RuCo₂NiAl₄ (P4/mmm, No. 123), (100) biaxial strain, ε = +1.2%
functional: hybrid DFT (HSE06)
total magnetic moment per atom: 0.21 μ_B/atom

NiPt2Ge2 (P4/mbm), at 5 GPa
functional: DFT (r2SCAN)
remark: doubtful
lattice parameter a: 6.497 Å
cell parameter along the c axis: 3.440 Å

LaEuAg₂Cu₂Ge₄ (C222, No. 21), lattice fixed to that of SrEuAg₂Cu₂Ge₄
functional: DFT (r2SCAN)
total magnetic moment per atom: 0.69 μ_B/atom

spinel Ge₂SiN₄, (001) biaxial strain, ε = -0.75%
functional: PET-OMat-S (machine-learned potential)
V/N: 9.5 Å³/atom

UAgCu₄ (F4̄3m, No. 216)
functional: PET-OMat-S (machine-learned potential)
remark: not the ground state
E_f: 0.07 eV atom⁻¹

AuCl₃ (P2₁/c, No. 14), (001) biaxial strain, ε = +1%
functional: HSE06+D3
V/N: 28.7 Å³/atom
observed: unstrained AuCl3 (P21/c): volume = 26.81 Å³/atom (diffraction)

SrCl₂ (P3̄m1, No. 164)
functional: DFT (LDA)
V/N: 29.0 Å³/atom
observed: SrCl2 (Fm-3m): volume = 28.23 Å³/atom (diffraction)

Hf4AlC2As (P-6m2)
functional: DFT (r2SCAN)
theoretical Eg: 0.00 eV

chalcopyrite AgAlS₂ (I4̄2d, No. 122)
functional: DFT (PBEsol)
E_f: -0.76 eV atom⁻¹

EuCl3 (P63/m)
functional: DFT (r2SCAN)
total magnetic moment per atom: 1.50 μ_B/atom

ordered CsTe₀.₇₅Se₀.₂₅ (Pm, No. 6)
functional: PET-OMat-S (machine-learned potential)
E_f: -0.90 eV atom⁻¹

Cu2Fe5Pd (Imm2)
functional: DFT (PBEsol)
mass per unit volume: 9.010 g/cm3
mean NN distance: 2.517 Å
lattice parameter a: 2.517 Å
b lattice parameter: 16.99 Å
cell parameter along the c axis: 4.420 Å
average distance from the Cu site to its 12 nearest neighbors: 2.540 Å

ScNb₃Co₈ (R3m, No. 160)
functional: MACE-MPA-0 (machine-learned potential)
remark: without LO-TO splitting
highest phonon wavenumber at q = 0 (without LO–TO splitting): 302 cm⁻¹

AuFeClBr₃ (P1, No. 1)
functional: r²SCANh
theoretical Eg: 2.00 eV

LaYP2 (R-3m)
functional: r²SCAN+rVV10
density of states N(E) averaged over approximately EF ± 0.2 eV: 0.059 states/eV per atom

MgHgSi2P4 (I-4)
functional: DFT (PBEsol)
theoretical Eg: 1.42 eV